rev-vdW-DF2 predicts that NbCl2I2 in Immm has an electron effective mass m* of 1.41 mₑ.
Stillinger-Weber (force field) predicts that ordered Cd$_{0.2}$Zn$_{0.8}$Se in R3m, no. 160 (-0.5% biaxial strain in the (0001) plane) has a V/N of 23.5 Å³ per atom.
DFT (PBE) predicts that Ni$_{3}$Pt$_{5}$Ge$_{2}$Si$_{6}$ in Pm, no. 6 (+2.25% uniaxial strain along [100]) has a longest Ge–neighbour distance in the first coordination sphere of 2.860 Å and a mean lateral strain ε$_{lat}$ of -0.713 %.
DFT (PBEsol) predicts that ordered LaScSn$_{0.5}$Si$_{0.5}$ in I4mm, no. 107 (+1% biaxial strain in the (001) plane) has a unit cell dimension a of 4.442 Å, a c of 16.20 Å, a crystallographic density D$_{x}$ of 5.345 g/cm³, an average nearest-neighbor distance ⟨d$_{NN}$⟩ of 3.021 Å, a distance from tin to the closest atom in its first coordination shell of 3.053 Å and a longest Sn–neighbour distance in the first coordination sphere of 3.351 Å.
PET-OMat-S (machine-learned potential) gives ordered In$_{0.5}$Ga$_{0.5}$P$_{0.5}$Sb$_{0.5}$ in Pmm2, no. 25 (on the lattice of InGaPAs) a compression modulus of 83 GPa.
PET-OMat-S (machine-learned potential) predicts that magnesium iodide (MgI$_{2}$) in P6$_{3}$/mmc, no. 194 has a V/N of 42.1 Å³ per atom. Experiment gives MgI2 (P-3m1) a volume of 34.18 Å³/atom (150 K, diffraction).
LDA (VWN) predicts that SrSnTi2O6 in P4/mmm (at 2 GPa) has a calculated E$_{g}$^dir of 1.603 eV.
DFT (r2SCAN) gives Ti2Ni2GeSi in P21/m (+0.5% biaxial strain in the (010) plane) a strain energy of 0.563 meV atom⁻¹ and a mean biaxial stress (tension positive) of 1.422 GPa.